First-principles data

Sn2Ge2Se3Te [Pm], +1.6% uniaxial strain along [010] by HSE06@PBE => theoretical minimum direct band gap 0.876 eV
YGaN2 [P3m1], -2.4% biaxial strain in the (0001) plane by GGA-PBE => theoretical minimum direct band gap 1.595 eV
Br5Na2Rb3 [I4/mmm] by r2SCAN0 => theoretical minimum direct band gap 6.048 eV
AlN4Sc2Y [I-4m2], uniaxial strain ∥ [100]: +0.75% by GGA-PBEsol => theoretical minimum direct band gap 0.318 eV
O7Tl4V2 [P-3m1] by r²SCAN => theoretical minimum direct band gap 2.704 eV
Al2GaInO6 [Cm], +1.5% biaxial strain in (010), no Poisson relaxation by PBE0@PBE => theoretical minimum direct band gap 5.114 eV
BrCl3Li4 [C2/m] by GW (G0W0 from PBEsol) => theoretical minimum direct band gap 8.020 eV
α-Si3N4 [P31c], -1% uniaxial strain along [0001] by PW91 => theoretical minimum direct band gap 4.569 eV; vs expt.: unstrained Si3N4 (P31c): optical gap = 5.6 eV (powder, diffuse reflectance edge)
BiLi2NbO6 [R-3] by GGA-PBE => theoretical minimum direct band gap 1.465 eV
O2Ti [P4_2/nmc] by GW (G0W0 from PBE) => theoretical minimum direct band gap 3.938 eV; vs expt.: O2Ti (anatase, I41/amd): smallest direct gap = 3.5 eV
GeO8Si3 [C2], biaxial ε∥ = -1.6%, (001) plane by HSE06@PBE => theoretical minimum direct band gap 6.774 eV
rhombohedral BaO3Ti by GW (G0W0 from LDA) => theoretical minimum direct band gap 4.788 eV; vs expt.: BaO3Ti (tetragonal, P4mm): smallest direct gap = 3.13 eV (single crystal, 298 K, from k^2 extrapolation, optical absorption edge)
MoS8W3 [Imm2], +2.25% biaxial strain in (010), no Poisson relaxation by PBE+D3(BJ) => theoretical minimum direct band gap 1.434 eV; vs expt.: Mo0.25W0.75S2 (alloy, P63/mmc): band gap = 2.27 eV (1 layer, 300 K, scanning tunnelling spectroscopy)
wurtzite MgSe [P63mc] by GGA-PBE => theoretical minimum direct band gap 2.553 eV; vs expt.: MgSe (zinc blende, F-43m): band gap = 4.05 eV (300 K)
BaOSeSr [P4/mmm] by vdW-DF-C09 => theoretical minimum direct band gap 1.795 eV
14H-CSi [P3m1], uniaxial strain ∥ [1-100]: +1.6% by HSE06@PBE => theoretical minimum direct band gap 3.891 eV; vs expt.: unstrained CSi (3C, F-43m): smallest direct gap = 6.0 eV (298 K)